mBEEF predicts that tetragonal PbMn4Se2Te3 in I-4m2 has a largest atomic spin magnetic moment of 4.516 μ_B.
vdW-DF-cx predicts that rhombohedral CoSnCl6 in R-3 has a largest atomic spin magnetic moment of 2.432 μ_B.
DFT-HSE06 gives rhombohedral Mn2Cr3AlS8 in R-3m a largest atomic spin magnetic moment of 4.427 μ_B.
DFT-HSE06 gives monoclinic Cu2MnSiSSe3 in Cm (on the lattice of Cu2CdSiSSe3) a largest atomic spin magnetic moment of 4.500 μ_B.
PBEsol+U predicts that trigonal LaMnSbO6 in P312 (at 6 GPa) has a largest atomic spin magnetic moment of 2.844 μ_B.
PBEsol+D3(BJ) predicts that monoclinic C4H8CuN2O4 in P21/c (at 2 GPa) has a largest atomic spin magnetic moment of 0.556 μ_B.
DFT-PBEsol predicts that orthorhombic FePd3 in Pmmn (spins 90° spiral) has a largest atomic spin magnetic moment of 3.207 μ_B and a total energy with respect to the ferromagnetically initialised state of 98.30 meV per Fe atom. As measured, FePd3 (Cu3Au type, Pm-3m) has an ordered moment of 2.7 μB (for Fe).
HSEsol predicts that rhombohedral CrCl3 has a largest atomic spin magnetic moment of 2.965 μ_B. In the lab, it shows an ordered moment of 2.86 μB (single crystal, for Cr, 5.5 K, single-crystal neutron diffraction).